Simulation summary

We ran AM05 on BiSb3I12 (R3) and found that its CBM effective mass is 0.76 m₀. We ran GGA-PBE on the neutral N vacancy (site 5 of 8) in ordered Ge1.5Si1.5N4 (Pm, no. 6) (calculated in a cell of 28 atoms) and found that its average outward relaxation of the first-neighbor shell around the defect is 0.138 Å and its largest displacement magnitude among host-lattice atoms is 0.856 Å. We ran GGA-PBEsol on a neutral Be vacancy in BeTa2 (I4/mcm) (24-atom cell, Ta-rich) and found that its formation energy E_f is 2.0 eV. When a two-dimensional crystal of rhombohedral Bi2Se3 (thickness of 2 layers) is calculated with optB88-vdW, the E_vac − E_CBM is 5.3 eV. We ran LDA on a Sb-on-Sn substitution in alpha-SnO (1-in-16 replacement) (remark: doubtful: it includes the strain energy of another functional's geometry) and found that its ΔE_sub is 1.1 eV. When B20 PtAl (P213) is calculated with GGA-PBEsol (remark: doubtful), the DOS near EF (about ±0.4 eV) is 0.166 states/eV per atom. In experiments on SrZrO3 (Pnma), the bulk modulus is 157 GPa (powder, quoted from McKnight et al. and Knight and Bull). When cubic SrZrO3 (Pm-3m) is calculated with GGA-PBE, the bulk modulus B is 154 GPa. We ran GFN1-xTB (tight binding) on SnGe5C6 (Cm, no. 8) and found that its mean atomic volume is 13 Å³/atom. We ran revPBE on a neutral H interstitial in rutile MoO2 (P42/mnm) (24-atom cell, O-rich) (remark: doubtful: it includes the strain energy of another functional's geometry) and found that its formation energy E_f is 0.8 eV. We ran SevenNet-l3i5 (machine-learned potential) on ordered In0.4Ga0.6As0.6Sb0.4 (R3m, no. 160) and found that its polycrystalline shear modulus in the Voigt-Reuss-Hill approximation is 17.60 GPa, its VRH Young's modulus is 46.56 GPa, its single-crystal elastic constant C11 is 66.08 GPa, its single-crystal elastic constant C12 is 30.02 GPa, its single-crystal elastic constant C13 is 30.20 GPa and its single-crystal elastic constant C33 is 81.63 GPa. We ran GGA-PBE on Sc2BiAlO6 (R3, no. 146) and found that its calculated largest energy gap near the Fermi level is 2.598 eV and its calculated ε(lowest unoccupied) − ε(highest occupied) is 2.598 eV. When a two-dimensional crystal of NbSe2 (R-3m, no. 166) (thickness of 2 layers) is calculated with optB88-vdW, the DOS near EF (about ±0.2 eV) is 0.694 states/eV per atom. We ran PBEsol+D3 on the (001) surface of LiAg (I41/amd) (6.0 Å film) (remark: doubtful) and found that its DOS near EF (about ±0.2 eV) is 0.385 states/eV per atom. When the (001) surface of MgTiN2 (Pnma) (3.6 Å film) is calculated with GGA-PBE, the E_vac − E_VBM is 4.7 eV. When the SrLaGaO4(100) surface (I4mm, no. 107) (9.6 Å thin film) is calculated with GGA-PBE, the calculated Eg^dir is 2.680 eV. We ran r²SCAN on the α-quartz-type BeF2(0001) surface (8.7 Å thin film) and found that its mean nearest-neighbour (NN) spacing is 1.499 Å, its film thickness t from the outermost nuclear positions is 7.782 Å and its smallest interatomic separation is 1.401 Å. When the TiSiO4(100) surface (Cmmm, no. 65) (9.4 Å thin film) is calculated with GGA-PBE, the E_vac − E_CBM is 6.8 eV. When the ferroelectric LiNbO3(11-20) surface (R3c, no. 161) (5.1 Å thin film) is calculated with GGA-PBEsol, the surface formation energy is 0.9 J/m2. We ran GGA-PBEsol on a two-dimensional crystal of ordered Al0.5Ga1.5PBr and found that its E_f is -0.4 eV/atom. We ran GGA-PBE on a P-on-Se substitution in a sheet of NbSSe (1-in-12 replacement) (remark: doubtful: the average over energy may be far from the value at the Fermi level itself, and can even change the other way) and found that its DOS near EF (about ±0.4 eV) is 0.663 states/eV per atom. When neutral Li on the In site in LiInO2 (P4/nmm, no. 129) (biaxial ε∥ = +1.5%, (001) plane in the ordered lattice's basis, cell size 32 atoms, μi at pure-element values) is calculated with PBE+D3(BJ) (remark: doubtful), the formation energy E_f is 2.4 eV. As measured, Bi2Te3 (R-3m) has a volume of 33.95 Å³/atom (diffraction). We ran rev-vdW-DF2 on rhombohedral Bi2Te3 and found that its mean atomic volume is 35 Å³/atom. We ran SCAN on Si4GeC3 (P-43m, no. 215) and found that its excess enthalpy over a mechanical mixture of F-43m SiGe and F-43m SiC is 424.2 meV atom⁻¹. We ran GGA-PBE on a neutral Pd vacancy in PtPd2 (I4/mmm) (27-atom cell, Pt-rich) and found that its formation energy E_f is 1.2 eV.